Calculated properties

Pt3Li (Pm-3m) was studied in PW91, where its ν (Hill average) equals 0.312, its longitudinal sound velocity vl (polycrystalline) equals 4.151 km s⁻¹, its speed of sound (shear waves, polycrystal) equals 2.168 km s⁻¹ and its ΘD (elastic) equals 295.4 K.
H1 O2 Sc1 (Pa-3, #205) was studied in GGA-PBEsol, where its ν (Hill average) equals 0.285, its longitudinal sound velocity vl (polycrystalline) equals 8.996 km s⁻¹, its speed of sound (shear waves, polycrystal) equals 4.929 km s⁻¹ and its ΘD (elastic) equals 795.7 K.
gold (Au) was studied in r²SCAN, where its ν (Hill average) equals 0.440, its longitudinal sound velocity vl (polycrystalline) equals 3.115 km s⁻¹, its speed of sound (shear waves, polycrystal) equals 1.019 km s⁻¹ and its ΘD (elastic) equals 132.8 K. As measured, Au (Fm-3m) has a Poisson's ratio of 0.4269 (298 K, quasi-isotropic), a longitudinal speed of sound of 3240 m/s (293 K, hard drawn), a transverse speed of sound of 1200 m/s (293 K, hard-drawn) and a Debye temperature of 170 K (fcc).
gallium(III) phosphide (GaP) was studied in vdW-DF-cx, where its ν (Hill average) equals 0.240, its hardness (Vickers, empirical estimate) equals 7.878 GPa, its longitudinal sound velocity vl (polycrystalline) equals 6.078 km s⁻¹, its speed of sound (shear waves, polycrystal) equals 3.553 km s⁻¹ and its ΘD (elastic) equals 430.5 K. As measured, it has a Poisson's ratio of 0.31 (single crystal), a Knoop hardness of 950 kgf/mm², or 9.32 GPa (zinc-blende), a longitudinal speed of sound of 6.32 km/s (298 K), a transverse speed of sound of 3.75 km/s and a Debye temperature of 446 K (sphalerite).
F6 Na2 Ni1 (Fm-3m, #225) was studied in GGA-PBE, where its ν (Hill average) equals 0.290, its longitudinal sound velocity vl (polycrystalline) equals 3.829 km s⁻¹, its speed of sound (shear waves, polycrystal) equals 2.082 km s⁻¹ and its ΘD (elastic) equals 296.9 K.
cubic YSn3 was studied in GGA-PBE, where its ν (Hill average) equals 0.373, its longitudinal sound velocity vl (polycrystalline) equals 3.240 km s⁻¹, its speed of sound (shear waves, polycrystal) equals 1.458 km s⁻¹ and its ΘD (elastic) equals 163.7 K. As measured, it has a Debye temperature of 210 K (calorimetric).
elpasolite CLLC was studied in GGA-PBE, where its ν (Hill average) equals 0.312, its longitudinal sound velocity vl (polycrystalline) equals 2.961 km s⁻¹, its speed of sound (shear waves, polycrystal) equals 1.547 km s⁻¹ and its ΘD (elastic) equals 162.6 K.
L12 Au3Li was studied in GGA-PBEsol, where its ν (Hill average) equals 0.376, its longitudinal sound velocity vl (polycrystalline) equals 3.364 km s⁻¹, its speed of sound (shear waves, polycrystal) equals 1.498 km s⁻¹ and its ΘD (elastic) equals 199.2 K.
zinc blende aluminium phosphide was studied in RPBE, where its ν (Hill average) equals 0.251, its hardness (Vickers, empirical estimate) equals 7.128 GPa, its longitudinal sound velocity vl (polycrystalline) equals 7.920 km s⁻¹, its speed of sound (shear waves, polycrystal) equals 4.565 km s⁻¹ and its ΘD (elastic) equals 544.9 K. Measurements on it find a Knoop hardness of 500 kgf/mm², or 4.9 GPa (zincblende, 300 K) and a Debye temperature of 687 K (300 K).
Within r²SCAN, zinc-blende MgSe (F-43m) is found to have a ν (Hill average) of 0.341, a longitudinal sound velocity vl (polycrystalline) of 4.762 km s⁻¹, a speed of sound (shear waves, polycrystal) of 2.340 km s⁻¹ and a ΘD (elastic) of 263.4 K.
Within optB88-vdW, hafnium monoboride (HfB) (Fm-3m, #225) (fixed HfC cell) is found to have a ν (Hill average) of 0.308, a longitudinal sound velocity vl (polycrystalline) of 5.849 km s⁻¹, a speed of sound (shear waves, polycrystal) of 3.082 km s⁻¹ and a ΘD (elastic) of 441.5 K.
W3Nb (Cmmm) was studied in GGA-PBEsol, where its ν (Hill average) equals 0.303, its longitudinal sound velocity vl (polycrystalline) equals 5.261 km s⁻¹, its speed of sound (shear waves, polycrystal) equals 2.797 km s⁻¹ and its ΘD (elastic) equals 368.7 K.
cubic cesium lead trifluoride was studied in GGA-PBE, where its ν (Hill average) equals 0.315, its longitudinal sound velocity vl (polycrystalline) equals 3.312 km s⁻¹, its speed of sound (shear waves, polycrystal) equals 1.722 km s⁻¹ and its ΘD (elastic) equals 200.1 K.
B1 gallium(III) nitride was studied in GGA-PBE, where its ν (Hill average) equals 0.224, its longitudinal sound velocity vl (polycrystalline) equals 7.445 km s⁻¹, its speed of sound (shear waves, polycrystal) equals 4.442 km s⁻¹ and its ΘD (elastic) equals 682.9 K. When GaN (P63mc) is measured, the longitudinal speed of sound is 7.799 km/s (single crystal, average of measured single-crystal elastic constants), the transverse speed of sound is 4.44 km/s (from the single-crystal elastic constants) and the Debye temperature is 600 K (298 K). When GaN (wurtzite, P63mc) is measured, the Poisson's ratio is 0.23.
Within GGA-PBEsol, cubic perovskite caesium cadmium bromide is found to have a ν (Hill average) of 0.301, a longitudinal sound velocity vl (polycrystalline) of 3.119 km s⁻¹, a speed of sound (shear waves, polycrystal) of 1.663 km s⁻¹ and a ΘD (elastic) of 172.3 K.
Cd3 Hg1 S4 (P-43m, #215) (fixed Cd3HgSe4 cell) was studied in DFT-LDA, where its ν (Hill average) equals 0.259, its longitudinal sound velocity vl (polycrystalline) equals 3.524 km s⁻¹, its speed of sound (shear waves, polycrystal) equals 2.009 km s⁻¹ and its ΘD (elastic) equals 219.8 K.
Al1 O3 Ru1 (Pm-3m, #221) was studied in revPBE (remark: not the ground state), where its ν (Hill average) equals 0.287, its longitudinal sound velocity vl (polycrystalline) equals 7.090 km s⁻¹, its speed of sound (shear waves, polycrystal) equals 3.874 km s⁻¹ and its ΘD (elastic) equals 589.4 K.
Within SCAN, Ag (Fm-3m) is found to have a ν (Hill average) of 0.370, a longitudinal sound velocity vl (polycrystalline) of 3.811 km s⁻¹, a speed of sound (shear waves, polycrystal) of 1.733 km s⁻¹ and a ΘD (elastic) of 225.8 K. Experimentally, it has a Poisson's ratio of 0.367 (293 K, isotropic aggregate), a longitudinal speed of sound of 3.6 km/s (typical value), a transverse speed of sound of 1.6 km/s (isotropic) and a Debye temperature of 226 K (fcc, calorimetric, low-temperature limit).
half-Heusler YNiBi was studied in PW91, where its ν (Hill average) equals 0.249, its longitudinal sound velocity vl (polycrystalline) equals 4.099 km s⁻¹, its speed of sound (shear waves, polycrystal) equals 2.368 km s⁻¹ and its ΘD (elastic) equals 276.2 K.
Within GGA-PBE, cubic SrZrO3 (Pm-3m) is found to have a ν (Hill average) of 0.255, a longitudinal sound velocity vl (polycrystalline) of 7.261 km s⁻¹, a speed of sound (shear waves, polycrystal) of 4.165 km s⁻¹ and a ΘD (elastic) of 564.1 K. Experimentally, SrZrO3 (Pnma) has a Poisson's ratio of 0.25.
Ge7 Sn1 (P-43m, #215) was studied in GFN1-xTB (tight binding), where its ν (Hill average) equals 0.309, its hardness (Vickers, empirical estimate) equals 4.596 GPa, its longitudinal sound velocity vl (polycrystalline) equals 4.615 km s⁻¹, its speed of sound (shear waves, polycrystal) equals 2.426 km s⁻¹ and its ΘD (elastic) equals 275.6 K.
Within GGA-PBEsol, Al2 Ba1 (Fd-3m, #227) is found to have a ν (Hill average) of 0.209, a longitudinal sound velocity vl (polycrystalline) of 4.617 km s⁻¹, a speed of sound (shear waves, polycrystal) of 2.799 km s⁻¹ and a ΘD (elastic) of 316.5 K.
silicon (Si) was studied in WC, where its ν (Hill average) equals 0.230, its hardness (Vickers, empirical estimate) equals 9.015 GPa, its longitudinal sound velocity vl (polycrystalline) equals 8.630 km s⁻¹, its speed of sound (shear waves, polycrystal) equals 5.109 km s⁻¹ and its ΘD (elastic) equals 616.7 K. In experiments on it, the Poisson's ratio is 0.27 (diamond, single crystal, 300 K), the microindentation hardness is 11.27 GPa, the longitudinal speed of sound is 9 km/s (cubic), the transverse speed of sound is 5.41 km/s and the Debye temperature is 645 K (cubic, single crystal).
Au2Na (Fd-3m) was studied in GGA-PBEsol, where its ν (Hill average) equals 0.340, its longitudinal sound velocity vl (polycrystalline) equals 3.332 km s⁻¹, its speed of sound (shear waves, polycrystal) equals 1.643 km s⁻¹ and its ΘD (elastic) equals 203.1 K.
zinc blende germanium carbide was studied in PBEsol+D3, where its ν (Hill average) equals 0.190, its hardness (Vickers, empirical estimate) equals 23.02 GPa, its longitudinal sound velocity vl (polycrystalline) equals 8.218 km s⁻¹, its speed of sound (shear waves, polycrystal) equals 5.086 km s⁻¹ and its ΘD (elastic) equals 730.9 K.
B20 nickel monosilicide (P2_13, #198) was studied in r²SCAN, where its ν (Hill average) equals 0.395, its longitudinal sound velocity vl (polycrystalline) equals 6.379 km s⁻¹, its speed of sound (shear waves, polycrystal) equals 2.659 km s⁻¹ and its ΘD (elastic) equals 401.0 K. Experiment gives NiSi (Pnma) a Debye temperature of 497 K (single crystal, calorimetric, T^3 term of the low-temperature specific heat).
Within GGA-PBE, α-tin is found to have a ν (Hill average) of 0.266, a hardness (Vickers, empirical estimate) of 3.060 GPa, a longitudinal sound velocity vl (polycrystalline) of 3.433 km s⁻¹, a speed of sound (shear waves, polycrystal) of 1.938 km s⁻¹ and a ΘD (elastic) of 193.4 K. In the lab, it shows a Debye temperature of 210 K (gray, calorimetric, low-temperature limit). In the lab, Sn (I41/amd) shows a Vickers hardness of 0.05 GPa, a longitudinal speed of sound of 3320 m/s (298 K, rolled) and a transverse speed of sound of 1.67 km/s (293 K, isotropic solid). In the lab, Sn (tetragonal, I41/amd) shows a Poisson's ratio of 0.33 (298 K).
indium(III) fluoride (InF3) (Pm-3m, #221) (fixed ScF3 cell) was studied in BLYP, where its ν (Hill average) equals 0.390.
Within GGA-PBEsol, Ag1 In1 (C2/m, #12) is found to have a ν (Hill average) of 0.423, a longitudinal sound velocity vl (polycrystalline) of 3.013 km s⁻¹, a speed of sound (shear waves, polycrystal) of 1.098 km s⁻¹ and a ΘD (elastic) of 136.6 K.
3C-silicon carbide was studied in GGA-PBEsol, where its ν (Hill average) equals 0.169, its hardness (Vickers, empirical estimate) equals 28.36 GPa, its longitudinal sound velocity vl (polycrystalline) equals 12.10 km s⁻¹, its speed of sound (shear waves, polycrystal) equals 7.631 km s⁻¹ and its ΘD (elastic) equals 1148 K. When SiC (F-43m) is measured, the Poisson's ratio is 0.14 (3C (β)), the microindentation hardness is 2500 kgf/mm² (β, cubic), the longitudinal speed of sound is 11.2 km/s (cubic) and the Debye temperature is 1200 K (3C, quoted as acoustic-phonon Debye temperature, approximate). When SiC (phase not stated) is measured, the transverse speed of sound is 7.49 km/s.
Al2 Bi1 La1 O6 (Fm-3m, #225) was studied in GGA-PBEsol, where its ν (Hill average) equals 0.237, its longitudinal sound velocity vl (polycrystalline) equals 7.017 km s⁻¹, its speed of sound (shear waves, polycrystal) equals 4.120 km s⁻¹ and its ΘD (elastic) equals 617.9 K.
Within GGA-PBEsol, cubic germanium monotelluride (Fm-3m, #225) is found to have a ν (Hill average) of 0.180, a longitudinal sound velocity vl (polycrystalline) of 4.266 km s⁻¹, a speed of sound (shear waves, polycrystal) of 2.666 km s⁻¹ and a ΘD (elastic) of 296.2 K. Experimentally, GeTe (R3m) has a longitudinal speed of sound of 3437 m/s and a transverse speed of sound of 1.8 km/s (polycrystal, resonant ultrasound spectroscopy). Experimentally, GeTe (rhombohedral, R3m) has a Poisson's ratio of 0.25 (ceramic, 300 K, derived from ultrasonic sound velocities). Experimentally, GeTe (trigonal, distorted NaCl, R3m) has a Debye temperature of 205 K (calorimetric, three-dimensional Debye fit, 50 K to room temperature).